First-principles data

DFT-HSE06 gives TiAuZnSi (Pmmm) a lowest optical phonon frequency at Γ (imaginary shown as negative) of 78.26 cm^-1.
vdW-DF2 gives SnBi₄S₇ (P3̄m1) (uniaxially strained by +2.4% along [112̄0]) a volume per atom of 29.1 Å^3/atom.
CHGNet 0.3.0 (machine-learned potential) gives ilmenite-type LiNbO₃ (R3̄) ((112̄0) in-plane biaxial strain of +1%) (remark: without LO-TO splitting) a highest optical phonon frequency at Γ of 714 cm^-1. In the lab, unstrained LiNbO3 (R-3) shows a highest zone-centre phonon of 738 cm⁻¹ (powder, Raman scattering).
DFT-HSE06 gives B₄PN₃ (Imm2) a direction-averaged hole mass m_h (harmonic mean) of 0.757 mₑ.
DFT-PBEsol predicts that Hg2Mg2Se3Te (P-4m2) (-1.6% biaxial strain in the (100) plane) has a total energy per atom referenced to zero strain of 3.116 meV/atom and an average of the two in-plane principal stresses (tension taken as positive) of -1.056 GPa.
LAK gives HfNbN₂ (P3̄m1) a near-Fermi-level density of states (DOS, window half-width ≈ 0.2 eV) of 0.170 states/eV per atom.
DFT-r2SCAN predicts that In₃AlN₂SbP (Cm) has a volume per atom of 20.7 Å^3/atom.
PET-OMat-S (machine-learned potential) gives InGaN2 (R-3m) (remark: without LO-TO splitting) a highest optical phonon frequency at Γ of 530 cm^-1.
DFT-PBEsol gives AgIn (Cmcm) a volume per atom of 20.3 Å^3/atom.
HSE06+D3 predicts that CdI2-type SiS₂ (uniaxially strained by +0.5% along [112̄0]) has a calculated energy gap of 2.22 eV.
r2SCAN+rVV10 predicts that GeAs₂Te₄ (R3̄m) (remark: without LO-TO splitting) has a highest optical phonon frequency at Γ of 200 cm^-1.
DFT-HSE06 predicts that Li5CuO4 (C2/m) (remark: without LO-TO splitting) has a highest optical phonon frequency at Γ of 652 cm^-1.
BEEF-vdW predicts that PdAlO₂ (R3̄m) has a lowest optical phonon frequency at Γ (imaginary shown as negative) of 164.7 cm^-1.
MS2 gives LiTaOsPb (F-43m) a m_e* of 0.47 mₑ.
DFT-PBEsol gives CuZnHgBS₄ (I4̄) a direction-averaged hole mass m_h (harmonic mean) of 0.637 mₑ, a G_VRH of 37.83 GPa, a Young's modulus (Voigt–Reuss–Hill average) of 99.75 GPa, an elastic stiffness constant C11 of 130.1 GPa, an elastic stiffness constant C12 of 78.59 GPa and an elastic stiffness constant C13 of 74.40 GPa.
DFT-PBEsol gives Ca₂O₂Cl₃ (C2/m) (remark: without LO-TO splitting) a highest optical phonon frequency at Γ of 1143 cm^-1.